According to TM, ordered Mg0.5Cd0.25Zn0.25Te in P-4m2 has a calculated VBM–CBM gap of 1.80 eV.
According to r²SCAN, NaFe2IO6 in R3 has a volume of 12.0 Å³ per atom.
According to MACE-MPA-0 (machine-learned potential), ordered Mg0.75Cd0.125Zn0.125Te in P4/mmm has a polycrystalline shear modulus in the Voigt-Reuss-Hill approximation of 22.22 GPa, a Hill-averaged Young's modulus of 56.82 GPa, an elastic tensor component C11 of 73.42 GPa, an elastic tensor component C12 of 26.92 GPa, an elastic tensor component C13 of 27.30 GPa and an elastic tensor component C33 of 75.06 GPa.
According to HSE, r-BN in R3m (+2% biaxial strain in the (0001) plane) has a calculated VBM–CBM gap of 5.24 eV. In experiments on unstrained BN (3-layer polytype, R3m), the optical gap is 5.95 eV (8 K, micro-photoluminescence).
At the r²SCAN level, Na2YBiTe4 in P2/m shows a directionally averaged hole effective mass (harmonic mean) of 0.389 m0.
According to vdW-DF-C09, YNiAgZn in R3m has a ΔHf of -0.26 eV/atom.
At the HSE level, HfAuZn2 in F-43m shows a calculated VBM–CBM gap of 0.00 eV.
At the GW (G0W0 from HSE06) level, tetragonal PbTiO3 in P4mm (-1% biaxial strain in the (110) plane) shows a calculated VBM–CBM gap of 3.86 eV.
According to r²SCAN, magnesium titanate perovskite in Pnma has a mean high-frequency relative permittivity of 5.574 and a directionally averaged long-wavelength refractive index of 2.361. When MgTiO3 (geikielite (hexagonal), R-3) is measured, the refractive index is 2.19 (mean index).
According to LDA, ordered Ca4Sn0.5Ge0.5P in I4/mmm (at 3 GPa) has a volume of 26.6 Å³ per atom.
At the GW (G0W0 from HSE06) level, SrMg3SnN4 in Cm (+2.25% biaxial strain in the (001) plane, other dimensions held) shows a calculated VBM–CBM gap of 2.32 eV.
At the GGA-PBEsol level, Sc6O in P-31m (at 1 GPa) shows a density of states within about 0.2 eV of the Fermi energy of 1.457 states/eV per atom.